{"compound": "SrCa₂Ni₃Si₆", "space_group": "C2/m, no. 12", "method": "rVV10", "computed VBM–CBM gap [eV]": 0.00}
{"compound": "NbPO5", "space_group": "P4/nmm", "system": "+1.6% biaxial strain in the (100) plane", "method": "DD-RSH-CAM", "computed VBM–CBM gap [eV]": 6.79}
{"compound": "ZrPt2Se6", "space_group": "P-3m1", "method": "rev-vdW-DF2", "computed VBM–CBM gap [eV]": 0.00}
{"compound": "Sc₃BiSeTe₅", "space_group": "Cm, no. 8", "system": "+2% biaxial strain in the (100) plane, other dimensions held", "method": "HSE06", "computed VBM–CBM gap [eV]": 1.38}
{"compound": "Sn₂TiO₄", "space_group": "P3̄m1, no. 164", "observed": "Sn2TiO4 (P42/mbc): band gap = 1.5 eV (powder, surface photovoltage spectroscopy)", "method": "HSE06", "computed VBM–CBM gap [eV]": 2.55}
{"compound": "Cd2Ge", "space_group": "Fm-3m", "method": "HISS", "computed VBM–CBM gap [eV]": 0.00}
{"compound": "CaPtCu₂", "space_group": "R3m, no. 160", "system": "on the lattice of CaNiCu2", "method": "HISS", "computed VBM–CBM gap [eV]": 0.00}
{"compound": "AgIn2NiSb2", "space_group": "F222", "method": "r2SCAN", "computed VBM–CBM gap [eV]": 0.00}
{"compound": "AgCuZnSiTe₂Se₂", "space_group": "P1, no. 1", "method": "r2SCAN", "computed VBM–CBM gap [eV]": 0.96}
{"compound": "B3N2As", "space_group": "P3m1", "method": "rev-vdW-DF2", "computed VBM–CBM gap [eV]": 0.00}
{"compound": "FeIr7", "space_group": "Fm-3m", "method": "vdW-DF2", "remark": "not the ground state", "computed VBM–CBM gap [eV]": 0.00}
{"compound": "AgZnInS₃", "space_group": "Cm, no. 8", "method": "rev-vdW-DF2", "computed VBM–CBM gap [eV]": 0.31}
{"compound": "ZrTiTe₄", "space_group": "P2/m, no. 10", "system": "+3.6% shear strain between [010] and [100]", "method": "r2SCAN+D3(BJ)", "computed VBM–CBM gap [eV]": 0.00}
{"compound": "wurtzite CdSe", "space_group": "P6₃mc, no. 186", "system": "+2% uniaxial strain along [1-100]", "observed": "unstrained CdSe (P63mc): band gap = 1.74 eV (300 K)", "method": "BEEF-vdW", "computed VBM–CBM gap [eV]": 0.49}
{"compound": "In₄AlN₂As₃", "space_group": "R3m, no. 160", "method": "HSE06", "computed VBM–CBM gap [eV]": 0.00}
{"compound": "15R-ZnS", "system": "+1.6% biaxial strain in the (0001) plane", "observed": "unstrained ZnS (phase not stated): band gap = 3.66 eV (direct, bulk)", "method": "r2SCANh", "computed VBM–CBM gap [eV]": 3.31}